Computed values

We ran MS0 on Cd2AgSc [Fm-3m, no. 225] and found that its enthalpy of formation is -0.28 eV per atom.
We ran HSE on anti-ThCr2Si2-type BiGd2O2 and found that its electronic density of states near the Fermi level (within about 0.2 eV) is 0.106 states/eV per atom, its spin polarization ratio near the Fermi energy is -1.57 % and its largest atomic spin magnetic moment is 6.932 Bohr magnetons.
When C8H32B6CrO2 [P2_1/c, no. 14] (pressure: 3 GPa) is calculated with rVV10 (remark: not the ground state; doubtful: the cell isn't fully relaxed), the largest atomic spin magnetic moment is 1.647 Bohr magnetons.
We ran rVV10 on C10H12N2 [Cc, no. 9] (pressure: 2 GPa) (remark: doubtful: the cell isn't fully relaxed) and found that its lowest optical phonon frequency at Γ (imaginary shown as negative) is 15.02 1/cm.
We ran HSE on gallium orthovanadate [Cmcm, no. 63] (+1.5% [100] uniaxial strain) and found that its longest O bond length in the first coordination shell is 2.012 Å and its mean lateral strain ε_lat is -0.565 %.
When TlLiTe2 [I-42d, no. 122] is calculated with GGA-PBEsol, the crystal density is 5.808 g cm⁻³, the average nearest-neighbour interatomic distance is 2.759 Å, the cell parameter a is 6.436 Å, the unit-cell parameter c is 12.88 Å and the mean distance between the lithium site and the 4 closest atoms is 2.729 Å.
When AlIn2N3 [P3m1, no. 156] is calculated with r2SCAN0, the computed smallest valence-to-conduction band gap at the same k-point is 2.339 eV.
When β-molybdenum digermanide (-1.2% (100) biaxial strain) is calculated with PET-OMat-S (machine-learned potential), the volume is 15.1 Å^3/atom. As measured, unstrained MoGe2 (Pnma) has a volume of 15.65 Å³/atom (diffraction).
We ran GGA-PBEsol on Li2KICl2 [I-42m] (on the lattice of Li2TlICl2) (remark: doubtful) and found that its directionally averaged hole effective mass (harmonic mean) is 1.850 mₑ.
We ran DFT-LDA on NiGe4 [P3_121, no. 152] (remark: doubtful: it includes the strain energy of another functional's geometry) and found that its enthalpy of formation is -0.03 eV per atom.
When Ti3Sn [Cmcm] (at 12 GPa) is calculated with HSE, the volume is 16.3 Å^3/atom.
When Zn5Au [Amm2, no. 38] is calculated with GGA-PBEsol, the R(589 nm) is 72.08 %, the refractive index n (λ = 589 nm) is 3.357, the extinction coefficient κ (λ = 589 nm) is 5.396 and the extinction coefficient κ (λ = 193 nm) is 1.793.
When orthorhombic cesium lead tribromide (-1% (010) biaxial strain) is calculated with r2SCAN+rVV10, the electron band mass is 0.70 mₑ.
When ZnCa2O3 [P-3m1, no. 164] (with the lattice vectors of Ca2CdO3) is calculated with GGA-PBEsol, the elastic constant C11 is 131.5 GPa, the elastic constant C12 is 92.17 GPa, the elastic constant C13 is 34.77 GPa, the elastic constant C33 is 181.4 GPa and the elastic constant C44 is 21.42 GPa.
When PbHg3Se3Te [Pmm2] is calculated with GGA-PBEsol, the electron band mass is 0.20 mₑ.
We ran mBJ on 15R-carborundum (uniaxial [1-100] strain of +1.6%, laterally clamped) and found that its electron band mass is 0.38 mₑ. Experimentally, unstrained SiC (15R, R3m) has an electron mass of 1 m_e.
When Cu2YMg [Fm-3m, no. 225] is calculated with PET-OMat-S (machine-learned potential) (remark: without LO-TO splitting), the ω_max(Γ) is 228 1/cm.
When Hg2CdMgS4 [P4mm, no. 99] is calculated with HSE, the computed bandgap is 0.00 eV.
We ran r2SCAN+SOC on Fe2CaSrO4 [I4/mmm, no. 139] and found that its electronic density of states near the Fermi level (within about 0.2 eV) is 0.299 states/eV per atom, its largest atomic spin magnetic moment is 3.415 Bohr magnetons and its largest absolute orbital contribution to an atom's magnetic moment is 0.018 Bohr magnetons.
We ran r²SCAN on SrCu3V4O12 [C2/m] and found that its largest atomic spin magnetic moment is 0.970 Bohr magnetons.
When BaAs [P6_3/mmc, no. 194] is calculated with vdW-DF-C09, the elastic constant C13 is 24.32 GPa, the elastic constant C33 is 53.60 GPa, the elastic constant C44 is 26.70 GPa, the Voigt-Reuss-Hill Poisson ratio ν_VRH is 0.303, the longitudinal sound speed in the polycrystalline material is 3.561 km s⁻¹ and the isotropic aggregate V_S is 1.895 km s⁻¹.
We ran MACE-MPA-0 (machine-learned potential) on SnCoAu2 [Fm-3m, no. 225] (remark: not the ground state) and found that its lowest optical phonon frequency at Γ (imaginary shown as negative) is 75.01 1/cm.
We ran PET-OMat-S (machine-learned potential) on Be2AsN3 [Cmc2_1, no. 36] and found that its enthalpy of formation is -0.59 eV per atom.
We ran MGGAC on Fe5NbHf4 [P4/mmm, no. 123] (ferromagnetic configuration) and found that its magnetization M is 0.10 μB/atom.